Computed values

orthorhombic TaAg₆Al₅ [Cmmm] was studied in rev-vdW-DF2, where its calculated electronic band gap equals 0.00 eV.

tetragonal HgTe [P4₂/mnm] was studied in PBEsol, where its density equals 7.447 g/cm3, its ⟨d_NN⟩ equals 2.792 angstrom, its lattice parameter a equals 7.976 angstrom, its unit cell dimension c equals 4.601 angstrom and its average nearest-neighbor distance at the 4-coordinate Hg site equals 2.831 angstrom. Experiment gives HgTe (F-43m) a density of 8.17 g/cm³.

Within SG4, orthorhombic BeCd₃Se₂Te₂ [Pmm2] (at the lattice parameters of BeHg₃Se₂Te₂) is found to have a median photon energy hν for optical transitions of 4.479 eV.

γ-MgH2 [Pbcn] (+0.8% uniaxial strain along [010]) was studied in r2SCAN+D4, where its orientationally averaged effective hole mass (harmonic average) equals 1.209 m₀, its total energy per atom referenced to zero strain equals 0.120 meV/atom and its uniaxial stress (+ tensile, − compressive) equals 0.636 GPa.

Within r2SCAN+D3(BJ), tetragonal VO₂ [I4₁/a] (at the lattice parameters of NbO₂) is found to have a magnetic moment of 0.33 μB/atom.

Within PET-OMAD-S (machine-learned potential), PbCd2S3 [P3m1] is found to have a cell volume per atom of 27.6 Å³ per atom.

Within r2SCAN-L, SiO2 [I41/amd] is found to have a cell volume per atom of 8.6 Å³ per atom. When SiO2 (P3221) is measured, the volume is 12.56 Å³/atom (diffraction).

monoclinic Fe₃Ni₇ [C2/m] was studied in PET-OMat-S (machine-learned potential) (remark: without LO-TO splitting), where its highest optical phonon frequency at Γ equals 277 cm-1.

tetragonal Np₂Te₅ [P4₂/nmc] (+1.5% [110] uniaxial strain, lateral dimensions fixed) was studied in r2SCAN, where its magnetic moment equals 0.99 μB/atom.

tetragonal Rb₂TiClBr₅ [I4mm] was studied in PBEsol, where its C33 equals 19.04 GPa, its C44 equals 8.90 GPa, its median photon energy hν for optical transitions equals 5.218 eV, its Voigt-Reuss-Hill Poisson ratio ν_VRH equals 0.282, its polycrystalline longitudinal sound velocity equals 2.369 km s⁻¹ and its polycrystalline transverse sound velocity equals 1.305 km s⁻¹.

Within EAM (force field), orthorhombic Ti₅Co₆Ni [Immm] (remark: doubtful: it relaxed to a cell whose proportions differ from the given one's by over 8%) is found to have a K_0 of 142 GPa.

Within PBEsol, monoclinic BeCuGaSe₃ [Cc] (remark: doubtful: it relaxed to a cell whose proportions differ from the given one's by over 8%) is found to have an average electron effective mass of 0.12 m₀.